Computed values

Au₂Ta₅TiHf₂ (Pmma, #51) by r²SCAN → modulus of rigidity 55 GPa, Young's modulus (Y) 148 GPa
W₆TeBr₃Cl₇ (R32, #155) by r2SCAN+rVV10 → modulus of rigidity 10 GPa, Young's modulus (Y) 25 GPa
PtNi₃N (Pm-3m, #221), (100)-oriented surface by RPBE → ΔE_O (RPBE) 0.92 eV, RPBE-calculated adsorption energy E_ads for CO -1.64 eV, RPBE adsorption energy of O relative to that of CO 2.56 eV
calcium diselenite (CaSe₂O₅) (C2/c, #15) by r²SCAN → magnetic moment per atom 0.00 μB/atom
In₃ZnPd₃Rh (P4/nmm, #129), (100)-oriented surface by r²SCAN → work function Φ 4.59 eV
cadmium fluoride (CdF₂) (P4₂/mnm, #136) by HSE06 → calculated smallest direct gap 4.97 eV, calculated band gap including spin-orbit coupling 4.95 eV, mass density 5.37 g cm⁻³, energy relative to competing phases -812 meV/atom [observed: CdF2 (Fm-3m): smallest direct gap 8.4 eV, band gap 7.8 eV (an indirect gap, at an unstated temperature), density 6.382 g/cm³ (293 K, given as specific gravity)]
BeCuRbTe₂ (I-4m2, #119) by HSE06 → calculated E_gap 2.25 eV
ZnIrOsV (R-3m, #166) by r²SCAN → bulk modulus B_0 280 GPa
Fr2SrF4 (Pbam) by r2SCAN+rVV10 → magnetic moment per atom 0.00 μB/atom
IrCo₆CrAs₂₄ (P-1, #2) by r²SCAN → bulk modulus B_0 119 GPa
CuLiO₂ (I4₁/amd, #141) by r2SCAN+U+rVV10 → bulk modulus B_0 103 GPa
Ga₃In₈Pd₂Ni₂₆MgN₈ (Pm, #6), (001)-oriented surface by RPBE → ΔE_O (RPBE) 0.31 eV, RPBE-calculated adsorption energy E_ads for CO -1.17 eV, RPBE adsorption energy of O relative to that of CO 1.48 eV
La₅RbO₅Te₃ (P4/nmm, #129) by r²SCAN → calculated smallest direct gap 2.15 eV
Al₂Cu₇O₁₀ (P-1, #2) by r2SCAN+U+rVV10 → bulk modulus B_0 121 GPa
skutterudite-type nickel triphosphide by r²SCAN → modulus of rigidity 85 GPa, Young's modulus (Y) 209 GPa
Fe2Ag3B (P-3m1) by r²SCAN → mass density 8.96 g cm⁻³, energy relative to competing phases 244 meV/atom, cohesive energy (E_coh) 3.90 eV per atom, density of states at the Fermi energy 0.55 per eV per atom
Sc4Pt7Si2 (Pbam), interstitial H by r²SCAN → binding energy E_b of one inserted H atom -0.16 eV, relaxation volume Ω_rel of an interstitial hydrogen atom 4.4 Å3, change in total magnetization of the cell upon insertion of one H atom 0.00 Bohr magnetons
Hg₆PbAs₂S₂F₆ (P3m1, #156) by r²SCAN → mass density 6.55 g cm⁻³, energy relative to competing phases 148 meV/atom, cohesive energy (E_coh) 2.40 eV per atom
MgBe19S20 (Cc) by r²SCAN → mass density 2.23 g cm⁻³, cohesive energy (E_coh) 4.48 eV per atom
SrCa(O2)2 (C2) by r2SCANh → magnetic moment per atom 0.00 μB/atom
YVO4 (I41/amd) by r2SCAN+U → mass density 4.24 g cm⁻³, energy relative to competing phases -194 meV/atom [observed: density 4.22 g/cm³ (298 K)]
BiTb₃O₇ (Cmcm, #63) by HSE06 → mass density 8.66 g cm⁻³, energy relative to competing phases 10 meV/atom
Al₃FeNbSc (P6₃mc, #186) by r²SCAN → maximum local moment m_max 2.61 Bohr magnetons, magnetic polarization J 0.00 T, spin polarization ratio at the Fermi energy (absolute value) 0.00 %, ferromagnetic stabilization energy relative to the lowest competing magnetic order -164.3 meV per magnetic atom
Mo₁₅N₁₆ (Cm, #8) by r²SCAN → mean atomic volume 10.2 A^3/atom
RhMg₄LiF₁₂ (I4₁md, #109) by HSE06 → calculated E_gap 4.36 eV
chalcopyrite CuBSe2 (I-42d) by r²SCAN → bulk modulus B_0 98 GPa
Zr₁₂Sn₂RuO₃₂As (I-42m, #121) by r²SCAN → maximum local moment m_max 3.00 Bohr magnetons, magnetic polarization J 0.00 T, ferromagnetic stabilization energy relative to the lowest competing magnetic order -2.6 meV per magnetic atom
Ta2FeCoSiSb (Pmn21), (101) surface, no spin by r2SCAN+rVV10 (remark: may be polar) → surface energy per unit area 2.61 J/m^2
TcBi₃BaNa₂O₁₃ (P-3, #147), (11-20)-oriented surface by r2SCAN+rVV10 → E_vac − E_VBM (semilocal DFT) 7.80 eV, depth of the conduction band minimum below the vacuum level in semilocal DFT 6.03 eV
Rh4GaGeAs2 (P1), (1-10) surface by RPBE → ΔE_H (RPBE) -0.08 eV
Al₁₉Ti₃Zr₂Sc₄ (P4/mmm, #123), Hᵢ by BEEF-vdW → binding energy E_b of one inserted H atom 0.82 eV, relaxation volume Ω_rel of an interstitial hydrogen atom 0.4 Å3
SnCuLiS₃ (Cc, #9), (021)-oriented surface by r²SCAN (remark: may be polar) → surface energy per unit area 0.51 J/m^2